First-principles data

| Crystal | Space group | System | measured | Method | Result |
|---|---|---|---|---|---|
| ZrPd3Si3Ge | Pm | - | - | PET-MAD-S 1.6 (machine-learned potential) | lowest optical phonon at the zone centre (negative if imaginary) 56.37 cm⁻¹ |
| LaZn₂ | P6/mmm, No. 191 | at 1 GPa | - | DFT-PBEsol | change in volume -1.701 % |
| InAl₂GaO₆ | R3, No. 146 | - | - | DFT (r2SCAN) | volume 9.8 Å³/atom |
| HfTi2VS8 | Pmmm | - | - | DFT-PBE | lattice constant a 3.463 Å; lattice constant b 8.363 Å; lattice constant c 8.407 Å; density 3.967 g/cm³; mean distance to the nearest neighbour 2.397 Å; shortest distance from Ti to its first shell of neighbours 2.364 Å |
| Mg₂SnGeO₆ | R3, No. 146 | - | - | DFT (LDA) | volume 10.2 Å³/atom |
| TiPtSe2Te2 | - | sheet | - | WC | theoretical band gap 0.00 eV |
| In₅Sb₃As₂ | I4̄m2, No. 119 | biaxial ε∥ = -1.5%, (001) plane | - | DFT-PBE | volume 33.2 Å³/atom |
| Cu₃PS₄ (copper thiophosphate) | Pc, No. 7 | - | - | HSE06+D3(BJ) | theoretical band gap 0.00 eV |
| SnO | - | sheet | - | DFT-PBEsol | electron affinity 2.55 eV |
| Zr2Ni3O8 | C2/c | - | - | PBE+U | lattice constant a 20.13 Å; lattice constant b 5.597 Å; lattice constant c 5.142 Å; β of the conventional cell 97.50 ° |
| bcc elemental silver | - | - | Ag (Fm-3m): volume = 17.06 Å³/atom (diffraction) | PW91 | volume 18.0 Å³/atom |
| rocksalt lead(II) telluride | Fm3̄m, No. 225 | biaxial ε∥ = -1%, (110) plane | unstrained PbTe (rocksalt, Fm-3m): smallest direct gap = 0.32 eV (300 K) | GW (G₀W₀@PBE) | theoretical smallest direct gap 1.115 eV |